DFT results

| crystal | space group | system | measured | method | V/N [Å³/atom] |
|---|---|---|---|---|---|
| GaCo₆Mn₅ | No. 164 | - | - | r2SCAN | 11.6 |
| perovskite cesium calcium hydride | - | - | - | r²SCANh | 19.5 |
| MgCuP | F-43m | - | - | r2SCAN | 15.4 |
| CdNaAs | No. 129 | - | CdNaAs (Pnma): volume = 22.71 Å³/atom (diffraction) | r2SCAN | 23.6 |
| CoFeGe₂ | No. 4 | - | - | r2SCAN | 12.5 |
| FeB-type YCu | Pnma | - | - | r2SCAN | 21.5 |
| tungsten digermanide (WGe₂) | No. 139 | - | - | r2SCAN | 15.1 |
| Cu2CdGeTeSe3 | Cm | - | - | r²SCAN+rVV10 | 24.0 |
| Sr₂GeN₂ | No. 64 | - | Sr2GeN2 (P42/mbc): volume = 18.74 Å³/atom (diffraction) | r²SCAN+rVV10 | 18.6 |
| GaSr₂PS₅ | No. 62 | NM calculation | - | r²SCAN+rVV10 | 23.4 |
| MnP₄O₁₂ | No. 60 | - | - | r²SCAN+U | 13.3 |
| Zn₂SrBa₂P₄ | No. 12 | - | - | LAK | 25.6 |
| Sn₃PdSr | No. 107 | - | volume = 25.77 Å³/atom (diffraction) | PBEsol | 25.7 |
| millerite (nickel(II) sulfide) | - | - | volume = 14.02 Å³/atom (diffraction) | r2SCAN | 13.9 |
| orthorhombic CoTe2 | Pnnm | - | volume = 21.60 Å³/atom (diffraction) | r2SCAN | 22.4 |
| Ir₅Mn | No. 12 | - | - | r2SCAN | 14.0 |
| ordered In₀.₇₅Ga₀.₂₅Sb | No. 215 | - | - | r²SCAN+rVV10 | 31.3 |
| Cu₃LiSi | No. 63 | - | - | r2SCAN | 11.5 |
| holmium oxytelluride (Ho₂O₂Te) | No. 139 | - | - | r2SCAN | 18.8 |
| Al₂SiTe | No. 115 | - | - | r²SCAN+rVV10 | 26.2 |
| MoThTe₂O₉ | No. 15 | - | volume = 14.87 Å³/atom (293 K, diffraction) | r2SCAN | 15.0 |
| MoV₃O₆ | No. 148 | - | - | r²SCAN+U | 10.6 |
| Ce2Ru2Pb | Cmmm | - | - | r2SCAN | 22.5 |
| Sc₂BaF₈ | No. 5 | - | - | r2SCAN | 14.9 |